Computed values

PET-OMAD-S (machine-learned potential) predicts that CdHgSe2 (space group P-4m2) has a Debye temperature ΘD from the average sound velocity of 160.9 K. DFT (PBEsol) predicts that half-Heusler NiSiTi (+1.2% [001] uniaxial strain) has a lowest q = 0 optical phonon frequency ν_opt (minus sign if imaginary) of 301.2 cm^-1, a direction-averaged lattice contribution to the thermal conductivity at room temperature of 35.27 W/m·K, a κL perpendicular to c at room temperature of 35.73 W/m·K, a c-axis phonon thermal conductivity κph at room temperature of 34.37 W/m·K and a direction-averaged lattice contribution to the thermal conductivity at room temperature with every element isotopically pure of 40.26 W/m·K. DFT (PBEsol) gives RbO3I (space group R3m) a C33 of 41.91 GPa, a C44 of 18.51 GPa, a ν_VRH of 0.229, a longitudinal sound speed in the polycrystalline material of 3.275 km/s, a transverse elastic wave velocity in the polycrystal of 1.941 km/s and a Debye temperature ΘD from the average sound velocity of 244.9 K. DFT (PBEsol) predicts that GeSn (space group P-3m1) has a transverse elastic wave velocity in the polycrystal of 1.962 km/s and a Debye temperature ΘD from the average sound velocity of 213.6 K. PET-OMAD-S (machine-learned potential) gives zinc-blende BeO a volume of 7 Å³ per atom. Measurements on BeO (P63mc) find a volume of 6.90 Å³/atom (diffraction). WC predicts that wurtzite BP (+1% [0001] uniaxial strain) has a calculated smallest direct gap of 2.802 eV. Experimentally, BP (F-43m) has a smallest direct gap of 4.25 eV (film, photo- and electroreflectance). DFT (r2SCAN) predicts that RuTaTiW (space group F-43m) has a lowest q = 0 optical phonon frequency ν_opt (minus sign if imaginary) of 158.9 cm^-1, a λep of 0.262 and an electron mean free path at room temperature of 12.97 nm. PBE0@PBE predicts that Al2C2Ca (space group P-3m1) has a calculated E_gap of 2.3 eV. DFT (PBEsol) gives Al2Ga2Sr (space group P-3m1) a volume of 23 Å³ per atom. PET-MAD-S 1.6 (machine-learned potential) predicts that cubic Li2S (-1.5% (110) biaxial strain) has a volume of 15 Å³ per atom. When unstrained Li2S (Fm-3m) is measured, the volume is 15.62 Å³/atom (diffraction). PBE+U predicts that 3R-CuLaO2 (at 8 GPa) has a volume of 17 Å³ per atom. As measured, CuLaO2 (R-3m) at ambient pressure has a volume of 18.10 Å³/atom (diffraction). PET-MAD-S 1.6+D3(BJ) (machine-learned potential) gives Be8S7Se (space group F-43m) an excess enthalpy over a mechanical mixture of F-43m BeSe and F-43m BeS of 7.898 meV/atom.